DFT results

crystal, space group, system, experiment, method, remark, result
monoclinic Ag2CsRb3Te4Tl2, "Pm, No. 6", -, -, LDA, -, hole mass (harmonic mean over directions) 1.485 m_e
ZrO2, P42/nmc, +1% uniaxial strain along [001], "unstrained ZrO2 (P42/nmc): thermal conductivity 2.3 W/(m K) (TZP ceramic); unstrained ZrO2 (tetragonal, P42/nmc): thermal conductivity 2.5 W/(m K) (ceramic, 293 K, Y2O3-stabilised (Y-TZP)), thermal conductivity 3 W/(m K) (ceramic, yttria-stabilised (Y-TZP))", r²SCAN, -, lowest optical phonon at the zone centre (negative if imaginary) 94.94 cm⁻¹; mean lattice thermal conductivity at 300 K 5.187 W/(m K); lattice thermal conductivity across the c axis at 300 K 5.774 W/(m K); lattice thermal conductivity along the c axis at 300 K 4.013 W/(m K); mean lattice thermal conductivity at 300 K with a single isotope of each element 5.204 W/(m K)
YCo2Ge2, I4/mmm, +1.5% biaxial strain in the (001) plane, -, HSE, -, "density of states within about 0.2 eV of the Fermi level 0.245 states/eV per atom; energy relative to the unstrained cell 5.872 meV/atom; mean in-plane stress, positive in tension 4.049 GPa"
rhombohedral HgO6Pb2Zn, "R3, No. 146", -, -, HSE12+SOC, -, calculated band gap 0.91 eV
monoclinic Ga2Na2SSe3, "C2, No. 5", -, -, SevenNet-0 (machine-learned potential), -, shear modulus (Hill average) 7.39 GPa; Young's modulus (Hill average) 20.10 GPa; Poisson's ratio (Hill average) 0.360; longitudinal speed of sound in a polycrystal 3.066 km/s; transverse speed of sound in a polycrystal 1.435 km/s; elastic Debye temperature 161.8 K
tetragonal VW3, "I4/mmm, No. 139", -, -, PBEsol+DMFT, -, largest lasting moment of a d shell in the paramagnet 0.000 μB; largest instantaneous moment of a d shell 1.786 μB; mass enhancement of the quasiparticles 1.063
tetragonal AlBN2, "P-4m2, No. 115", under an applied pressure of 5 GPa, -, LDA, -, volume 7.8 Å³/atom
monoclinic barium yttrium tantalate (Ba2YTaO6), "C2/m, No. 12", -, -, LDA, -, mean electron mass 0.61 m_e
LaYPt2, Amm2, -, -, HSE, doubtful: it includes the strain energy of another functional's geometry, energy of formation -1.33 eV/atom
BaInSiH, P3m1, -, -, SCAN, -, volume 23.4 Å³/atom
hexagonal Ga3Ni2Sr, "P6/mmm, No. 191", -, -, BLYP, -, density of states within about 0.2 eV of the Fermi level 0.747 states/eV per atom
orthorhombic K2PtTe2, "Cmc2_1, No. 36", -, -, r²SCAN, without LO-TO splitting, top optical phonon 179 cm-1
orthorhombic O8PdPtRu2, "Immm, No. 71", -, -, LDA, -, energy of formation -1.16 eV/atom
LaCo2NiCu2, Cccm, -, -, r²SCAN, -, density 8.230 g/cm³; mean distance to the nearest neighbour 2.568 Å; lattice constant a 5.000 Å; lattice constant b 8.671 Å; lattice constant c 8.237 Å; mean distance from Ni to its 8 nearest neighbours 2.507 Å
tetragonal CSi2SrTa2, "P4/mmm, No. 123", cell parameters taken from SrMo2Si2C, -, rVV10, -, density of states within about 0.2 eV of the Fermi level 0.446 states/eV per atom
tetragonal silicon tetrabromide (SiBr4), "I-42m, No. 121", under an applied pressure of 2 GPa, "SiBr4 (P21/c) at ambient pressure: volume 33.91 Å³/atom (147 K, diffraction)", PET-OMAD-S+D3(BJ) (machine-learned potential), -, volume 26.6 Å³/atom